First-principles data

Calculations on orthorhombic Ti3FeB5 [Amm2] with DFT (r2SCAN) yield a volume of 9 Å3/atom.
Calculations on orthorhombic CaBiO2I [Cmmm] with r2SCAN+rVV10 yield a volume of 21 Å3/atom.
Calculations on Tl2PS3 [P-1] (no spin) with r2SCAN+rVV10 yield a volume of 26 Å3/atom. When Tl2PS3 (Pbca) is measured, the volume is 25.91 Å³/atom (diffraction).
With DFT (PBE), we obtain for orthorhombic Na3VOS3 [Cmc2_1] a volume of 22 Å3/atom. Experiment gives it a volume of 21.35 Å³/atom (diffraction).
Calculations on monoclinic CsAuSe3 [C2/c] with r2SCAN+rVV10 yield a volume of 31 Å3/atom. Experimentally, it has a volume of 31.67 Å³/atom (diffraction).
With DFT (PBE), we obtain for rhombohedral LuIrH6 [R-3m] a volume of 8 Å3/atom.
With HSEsol, we obtain for Ag2PdCl4 [C2/m] a volume of 23 Å3/atom. When Ag2PdCl4 (Cmce) is measured, the volume is 23.43 Å³/atom (diffraction).
With DFT (r2SCAN), we obtain for hexagonal MgRh6As4 [P-6m2] a volume of 15 Å3/atom. When MgRh6As4 (P-6m2) is measured, the volume is 15.03 Å³/atom (diffraction).
With r2SCAN+U+rVV10, we obtain for V2O2(SO4)3 [C2] a volume of 13 Å3/atom.
Calculations on cubic CaMn4Fe3O12 [Im-3] with r2SCAN+U yield a volume of 10 Å3/atom.
Calculations on rhombohedral zinc cyanamide (ZnCN2) [R-3m] with r2SCAN+D4 yield a volume of 10 Å3/atom. As measured, ZnCN2 (I-42d) has a volume of 13.16 Å³/atom (293 K, diffraction).
With DFT (r2SCAN), we obtain for tetragonal Ca4SbPO [I4mm] a volume of 24 Å3/atom.
With r2SCAN+rVV10, we obtain for tetragonal CaFeO2Br [P4/nmm] a volume of 17 Å3/atom.
Calculations on PtAlSi [Pnma] with DFT (r2SCAN) yield a volume of 16 Å3/atom.
Calculations on CuBe2F6 [C2/m] with DFT (r2SCAN) yield a volume of 13 Å3/atom.
With r2SCAN+rVV10, we obtain for K2NaBi [P63/mmc] a volume of 39 Å3/atom.
Calculations on tetragonal NbCoB [P4/nmm] with DFT (r2SCAN) yield a volume of 11 Å3/atom.
With DFT (r2SCAN), we obtain for Ga8O11 [P21/m] a volume of 11 Å3/atom.
With DFT (r2SCAN), we obtain for orthorhombic K2SrSn4 [Cmc2_1] a volume of 38 Å3/atom.
With r2SCAN+U, we obtain for monoclinic Ni2Mn3F10 [C2/m] a volume of 12 Å3/atom.
With PBE0, we obtain for zircon-type hafnium silicate a volume of 11 Å3/atom. When it is measured, the volume is 10.73 Å³/atom (diffraction).
With DFT (r2SCAN), we obtain for cubic CoPd [Pm-3m] a volume of 14 Å3/atom.
With DFT (PBEsol), we obtain for orthorhombic TaRhGe [Pnma] a volume of 15 Å3/atom.
With DFT (PBE), we obtain for alpha-B [R-3m] a volume of 7 Å3/atom. In the lab, it shows a volume of 7.32 Å³/atom (diffraction).